Simulation summary

DFT-PBE predicts that Ta₂ZrMgO₈ in Cm (ε_biax = +1% in the (001) plane) has an electron effective mass of 1.48 electron masses. DFT-r2SCAN gives wurtz-stannite SnCdLi₂S₄ (ε_biax = +3% in the (010) plane) a hole mass (harmonic mean over directions) of 0.702 m_e, an energy relative to the unstrained cell of 8.992 meV/atom and a mean in-plane stress, positive in tension of 2.185 GPa. DFT-PBE gives Li3AgCl3Br in I4mm (-2% uniaxial strain along [110]) a volume of 20 Å³ per atom. DFT-PBE predicts that NiPdGe in P3m1 (ε_biax = -0.8% in the (0001) plane) has a calculated band gap of 0.0 eV. DFT-PBEsol predicts that Mn₂OS in P2₁/m (biaxially strained by -2.4% in the (100) plane, cell otherwise fixed) has a largest spin moment on one atom of 3.841 μB and a mean in-plane stress, positive in tension of -5.973 GPa. DFT-r2SCAN gives ordered In₀.₈Al₀.₂As in R3m (under +3% shear between [0001] and [11̄00]) an energy relative to the unstrained cell of 2.068 meV/atom and a shear stress of 0.802 GPa. DFT-PBEsol gives CdPb₃Te₄ in Imma a volume of 32 Å³ per atom. DFT-PBE predicts that Hf₂SrBaO₆ in Imm2 (lattice fixed to that of BaSrTi₂O₆) has a calculated band gap of 4.1 eV. GFN1-xTB (tight binding) predicts that niobium(IV) sulfide in Pa3̄ (pressurized to 8 GPa) has a density of states within about 0.4 eV of the Fermi level of 2.054 states/eV per atom and an enthalpy relative to the trigonal prismatic (2H) structure of 43.96 meV/atom. PET-MAD-S 1.6 (machine-learned potential) predicts that TiZrBa₂O₆ in Pmm2 has a volume of 14 Å³ per atom. PBE+U gives ZnMn₂K₃F₉ in P4/mmm a largest spin moment on one atom of 4.670 μB. DFT-PBEsol gives a sheet of PtSe2 (on the lattice of PtS2) a calculated band gap of 1.0 eV. DFT-PBE predicts that ordered Ga₀.₇₅Al₀.₂₅N in Amm2 (+1% uniaxial deformation along [010]) has an electron effective mass of 0.20 electron masses. DFT-HSE06 gives Sn₃Zr₃N₈ in P6̄ a calculated band gap of 2.2 eV. DFT-PBEsol predicts that lithium chromite in C2/m has a largest spin moment on one atom of 2.606 μB. Experimentally, LiCrO2 (R-3m) has an ordered moment of 2.68 μB (for Cr, give or take 0.13). PET-OMat-S (machine-learned potential) predicts that ordered ZnSe₀.₅Te₀.₅ in R3m (biaxially strained by +1.5% in the (0001) plane, cell otherwise fixed) has a lowest optical phonon at the zone centre (negative if imaginary) of 43.49 cm⁻¹. DFT-PBE predicts that CoAs₂P₂ in P2₁/c has a magnetic moment of 0.0 μB per atom. PET-OMat-S (machine-learned potential) predicts that Pd₄DyLi in F4̄3m (biaxially strained by -2.25% in the (001) plane, cell otherwise fixed) has an energy relative to the unstrained cell of 13.78 meV/atom and a mean in-plane stress, positive in tension of -5.853 GPa. DFT-PBE predicts that zinc-blende ZrC in F-43m has a bulk modulus of 147 GPa. As measured, ZrC (rock salt, Fm-3m) has a bulk modulus of 223.1 GPa (single crystal, from stiffness constants). DFT-PBE predicts that Sn2CdP2 in P4mm (at 10 GPa) has a density of states within about 0.2 eV of the Fermi level of 0.410 states/eV per atom. DFT-PBE predicts that PbSi₂Ge₃ in I4̄m2 (I4̄m2-ordered) has a volume of 25 Å³ per atom. DFT-r2SCAN predicts that AgMo in Cmmm has a density of states within about 0.2 eV of the Fermi level of 0.640 states/eV per atom and a mean Fermi velocity of 6.106 10⁵ m/s. MACE-MPA-0 (machine-learned potential) predicts that Mo₅Ta in Cmmm (ε_biax = +1% in the (001) plane) has an energy relative to the unstrained cell of 5.752 meV/atom and a mean in-plane stress, positive in tension of 5.628 GPa. MACE-MPA-0 (machine-learned potential) predicts that BaSnHfZrO6 in I-4 has a volume of 15 Å³ per atom. TPSS predicts that cubic potassium chlorostannate has a volume of 31 Å³ per atom. As measured, it has a volume of 27.45 Å³/atom (diffraction). DFT-PBEsol gives Zr2Fe4SnC in P4/mmm a volume of 13 Å³ per atom. DFT-PBE predicts that AlGa₂In₂Sb₅ in R3m (ε_biax = +1.5% in the (0001) plane) has a volume of 33 Å³ per atom. DFT-PBE predicts that manganese(IV) oxide in P4₂nm (biaxially strained by -3% in the (001) plane, cell otherwise fixed) (remark: doubtful) has an energy relative to the unstrained cell of 29.33 meV/atom. B3LYP predicts that ruthenium(IV) sulfide in Pnnm has a calculated band gap of 2.2 eV. In the lab, RuS2 (laurite, Pa-3) shows a band gap of 1.4 eV (approximate value). SevenNet-l3i5 (machine-learned potential) predicts that Ni₂CoFeB₂ in Fmm2 (-2.4% uniaxial deformation along [010]) has an energy relative to the unstrained cell of 5.191 meV/atom and a uniaxial stress, positive in tension of -7.944 GPa. DFT (LDA) gives PbZnAg₄La₂ in R3̄m (lattice fixed to that of La₂Ag₄ZnGa) a mean distance to the nearest neighbour of 2.776 Å and a mean distance from the Pb site to its 2 nearest neighbours of 2.939 Å. MACE-MPA-0 (machine-learned potential) gives NiMnCo₂Fe₂ in P4/mmm a shear modulus (Hill average) of 71.40 GPa, a Young's modulus (Hill average) of 188.8 GPa, an elastic constant C11 of 223.5 GPa, an elastic constant C12 of 165.2 GPa, an elastic constant C13 of 154.4 GPa and an elastic constant C33 of 202.3 GPa.